Computed values

r²SCAN predicts that Zr2NiSi2 (P4/mbm) has an intrinsic resistivity at 300 K of 53.8 μΩ-cm.
r²SCAN predicts that cubic ReO3 (+0.5% [111] uniaxial strain) has an intrinsic resistivity at 300 K of 6.0 μΩ-cm. In the lab, unstrained ReO3 (Pm-3m) shows a resistivity of 9.2 μΩ cm (295 K).